Compound, Symmetry, System, Method, Remark, Result, experiment
Ti4Nb3Pt2, P-3m1, "(10-10) surface, 7.7 Å film", PBEsol, -, work function 3.95 eV, -
orthorhombic NiAgIn2, Imm2, "(010)-oriented surface, 10.8 Å slab", optB86b-vdW, doubtful: it includes the strain energy of another functional's geometry, surface formation energy 1.13 J m⁻², -
rhombohedral YNi4ZnSn2, R-3m, "(11-20)-oriented surface, 4.2 Å slab", HSE06, -, calculated band-gap energy 0.00 eV, -
MgPd2Zn, P4/mmm, -, PET-OMAD-S (machine-learned potential), -, GH 47.85 GPa; VRH Young's modulus 126.6 GPa; elastic tensor component C11 179.2 GPa; elastic tensor component C12 75.99 GPa; elastic tensor component C13 106.3 GPa; elastic tensor component C33 136.4 GPa, -
orthorhombic Ti9Sc2Al25, Immm, middle impurity pair, HSE06, doubtful: it includes the strain energy of another functional's geometry, pair binding energy (negative = bound) -0.359 eV, -
Ta2MoSi2, P4/mbm, "(100) surface, 9.8 Å film", N12, -, electronic DOS in a window of about ±0.2 eV centered on the Fermi energy 0.492 states/eV per atom, -
Ca3PdIn3Ge2, P31m, "neutral In vacancy, 27-atom cell, from the pure elements", HSE06, doubtful: it includes the strain energy of another functional's geometry, ΔEf 1.58 eV, -
Sr2Pd4PSb3, P-4m2, "Te substituting for P, 1 in 4", HSE06, -, energy of substitution -0.62 eV, -
trigonal Nb2MoAlC2, P3m1, "neutral Nb vacancy (site 4 of 4), supercell size: 48 atoms, reference: pure elements", BEEF-vdW, doubtful: it includes the strain energy of another functional's geometry, ΔEf 5.04 eV, -
orthorhombic hafnium pentatelluride, Cmcm, "substitutional Mo impurity at the Hf site, 1 out of 6", HSE06, -, calculated ε(lowest unoccupied) − ε(highest occupied) 0.000 eV, -
rhombohedral ordered Cd0.8Zn0.2O, R3m, "(11-20)-oriented surface, 3.5 Å slab", HISS, -, calculated smallest direct gap 2.978 eV, "Cd0.8Zn0.2O (alloy, Fm-3m): optical gap 2.52 eV (film, Optical gap)"
Sc4PdNi2Cu, R-3m, "neutral Cu-on-Sc antisite (next to 3 Cu, 4 Ni and 1 Pd), 32-atom cell", PBEsol, -, electronic DOS in a window of about ±0.4 eV centered on the Fermi energy 0.674 states/eV per atom, -